Simulation summary

formula, symmetry, system, method, remark, result, lab value
TaVC, No. 164, on the lattice of TaNbC, r2SCAN, -, N(E) within ~0.2 eV of E_F 0.401 states/eV per atom, -
CoNi₃Ge₂Si₂, No. 6, on the lattice of CoPt3Ge2Si2, PBEsol, -, N(E) within ~0.2 eV of E_F 0.406 states/eV per atom, -
BiTaC₂, No. 156, -, optB88-vdW, -, N(E) within ~0.2 eV of E_F 0.352 states/eV per atom, -
Bi₂SbTe₂S, No. 164, -, r2SCAN, -, N(E) within ~0.2 eV of E_F 0.575 states/eV per atom, -
La₂RuAlO₆, No. 123, -, WC, -, N(E) within ~0.2 eV of E_F 0.358 states/eV per atom, -
tungsten(IV) oxide, No. 136, on the lattice of HfO2, r2SCAN, -, N(E) within ~0.2 eV of E_F 0.827 states/eV per atom, -
WTiO₄, No. 65, "+3% uniaxial strain along [010], other dimensions held", r2SCAN, -, N(E) within ~0.2 eV of E_F 0.584 states/eV per atom, -
HfW₂CN₂, No. 156, -, r2SCAN, -, N(E) within ~0.2 eV of E_F 0.416 states/eV per atom, -
Sc₂AlBi₃, No. 187, -, PBE+rVV10L, -, N(E) within ~0.2 eV of E_F 0.363 states/eV per atom, -
Cu₄PdNiSn₂, No. 25, "-3% biaxial strain in the (001) plane, other dimensions held", LDA, -, N(E) within ~0.2 eV of E_F 0.360 states/eV per atom, -
L10 NiFe, -, -0.75% uniaxial strain along [001], WC, -, N(E) within ~0.2 eV of E_F 0.653 states/eV per atom; Fermi velocity averaged over the Fermi surface 4.538 10⁵ m/s; spin polarization P close to the Fermi level -41.94 %; maximum atom-resolved spin moment 2.609 Bohr magnetons, "unstrained NiFe (alloy, Fm-3m): ordered moment = 2.6 μB (for Fe, neutron diffuse scattering)"
ordered Si₀.₅Ge₀.₅, No. 194, -, GFN1-xTB (tight binding), -, N(E) within ~0.2 eV of E_F 0.495 states/eV per atom; Fermi velocity averaged over the Fermi surface 6.307 10⁵ m/s; relative total energy (R3̄m phase taken as zero) 385.7 meV atom⁻¹, -
Ru9Pt, P-6m2, -1% biaxial strain in the (10-10) plane, PBEsol, -, N(E) within ~0.2 eV of E_F 0.837 states/eV per atom; strain-induced change in total energy 5.883 meV atom⁻¹; mean in-plane stress σ_∥ (positive = tensile) -7.098 GPa, -
ZnZrH₆, No. 166, at 20 GPa, revPBE, doubtful, N(E) within ~0.2 eV of E_F 0.041 states/eV per atom, -
GdScFe₄, No. 216, -, PBEsol, -, N(E) within ~0.2 eV of E_F 0.989 states/eV per atom; spin polarization P close to the Fermi level -5.34 %; maximum atom-resolved spin moment 6.646 Bohr magnetons, -
Na₂Al₂SiSb, No. 99, -, PBE, doubtful, N(E) within ~0.2 eV of E_F 0.300 states/eV per atom, -
CuZnO₂, No. 160, -, PBE+U, -, N(E) within ~0.2 eV of E_F 0.557 states/eV per atom; Fermi velocity averaged over the Fermi surface 2.701 10⁵ m/s, -
AuAlSSe, No. 160, -, PBE+D3(BJ), -, N(E) within ~0.2 eV of E_F 0.129 states/eV per atom, -
ordered Ba₀.₅Sr₀.₅NbO₃, No. 123, -, AM05, doubtful, N(E) within ~0.2 eV of E_F 0.247 states/eV per atom, -
MnTaS4, P-6m2, at 0.5 GPa, PBEsol, -, N(E) within ~0.2 eV of E_F 0.684 states/eV per atom; spin polarization P close to the Fermi level 31.54 %; maximum atom-resolved spin moment 1.356 Bohr magnetons, -
HfTaNbSi6, P2, -, SCAN, -, N(E) within ~0.2 eV of E_F 0.208 states/eV per atom, -
InBNP, No. 187, -, rSCAN, -, N(E) within ~0.2 eV of E_F 0.824 states/eV per atom, -
HfNbCN, No. 187, -, PBEsol, -, N(E) within ~0.2 eV of E_F 0.392 states/eV per atom; Fermi velocity averaged over the Fermi surface 5.992 10⁵ m/s, -
MoReSe₄, No. 8, on the lattice of MoReS4, rev-vdW-DF2, -, N(E) within ~0.2 eV of E_F 0.364 states/eV per atom, -